Crystal; Symmetry; System; Method; Remark; Volume [Å³ per atom]; experiment
Pb5S2Se2Te; R3m, rhombohedral; uniaxial strain ∥ [0001]: +1%; AM05; -; 28; -
In2Ga2AsSb3; Pm, monoclinic; -; PET-OMat-S (machine-learned potential); -; 32; -
TaPt5; C2/m; -; vdW-DF-C09; -; 15; -
Al4TeSeS2; R3m, rhombohedral; external pressure of 4 GPa; vdW-DF3-opt2; -; 23; -
delta-Al3Ni2; -; uniaxial strain ∥ [11-20]: -2%; mBEEF; -; 13; -
BaSrAuGe; R3m, rhombohedral; -; GGA-PBEsol; -; 37; -
TiCu3Al2; P4/mmm, tetragonal; -; r²SCAN; -; 13; -
PdAuIn2; P-3m1; -3% biaxial strain in the (0001) plane; GGA-PBEsol; -; 20; -
full-Heusler ScCo2Sn; -; -; HSE; doubtful; 16; volume = 14.81 Å³/atom (diffraction)
thortveitite (Sc2Si2O7); C2/m; at 3 GPa; r²SCAN; -; 11; Sc2Si2O7 (C2/m) at ambient pressure: volume = 11.47 Å³/atom (diffraction)
HgCu3S3Te; R3m, rhombohedral; -; SevenNet-l3i5 (machine-learned potential); -; 21; -
NbW2Mo9; Immm; -; HISS; -; 16; -
Ca2Bi2AlBO8; Cm; -; r²SCAN; -; 14; -
Co2HfSi2; I4/mmm; -; GGA-PBEsol; -; 13; -
K4Pd2SO5; Cm, monoclinic; -; HSE; -; 16; -
ZrCoCuZn; F-43m; -; r²SCAN; -; 15; -
monoclinic CaSi2O5; -; -; rigid-ion Morse (force field); -; 11; volume = 10.00 Å³/atom (diffraction)
palladium ditelluride (PdTe2); Pnnm, orthorhombic; -; r2SCAN+SOC; -; 26; PdTe2 (P-3m1): volume = 23.90 Å³/atom (113 K, diffraction)
YHf2TaO8; I-4m2, tetragonal; -; GGA-PBEsol; -; 13; -
wolframite-type magnesium molybdate; P2/c, monoclinic; external pressure of 2 GPa; MACE-MPA-0 (machine-learned potential); -; 11; MgMoO4 (C2/m) at ambient pressure: volume = 13.23 Å³/atom (293 K, diffraction)
ZrTaVSi6; P2, monoclinic; -; GGA-PBEsol; -; 14; -
LaYInCd; F-43m, cubic; -; SCAN+rVV10; -; 28; -
Cu2CdSnS2Te2; Fmm2, orthorhombic; external pressure of 0.5 GPa; PET-OMat-S (machine-learned potential); -; 26; -
rock salt magnesium selenide; Fm-3m, cubic; -; PET-MAD-S 1.6 (machine-learned potential); -; 21; -